Simulation summary

r2SCAN run on (0001) NaNb2Se4 surface (P-3m1) finished: γ_surf = 0.1 J m⁻²
r²SCAN+rVV10 run on AcPaO4 (R-3m) finished: calculated E_g = 2.2 eV
r²SCAN+rVV10 run on Na3AlBr6 (R3) finished: cell volume per atom = 27 Å^3/atom
r²SCAN+rVV10 run on K5Ru4Zn2As6 (I4/mmm), (001) surface finished: γ_surf = 0.2 J m⁻²
r²SCAN+rVV10 run on BaCd2Sb2 (P-3m1), (01-13) surface finished: γ_surf = 0.6 J m⁻²
r2SCAN run on CuTa3O8 (C2/c) finished: ΔH_f = -2.7 eV/atom
HSE06 run on Li2CdSnSe4 (Pmn21) finished: calculated E_g = 2.3 eV; vs lab value: Li2CdSnSe4 (Pna21): band gap 2.2 eV (powder, diffuse reflectance)
r²SCAN+rVV10 run on K2Pd4In3 (P-3m1) finished: ΔH_f = -0.4 eV/atom